When IrCoNiSi<sub>6</sub> [I4mm] ((001) in-plane biaxial strain of -1.5%) is calculated with DFT (PBE), the lattice strain Δd/d<sub>0</sub> of the (001) planes is 2.042 %. We ran DFT (PBE) on Co [Fm-3m] and found that its volume per atom is 10.8 Å3/atom. When Co (Fm-3m) is measured, the volume is 11.13 Å³/atom (291 K, diffraction).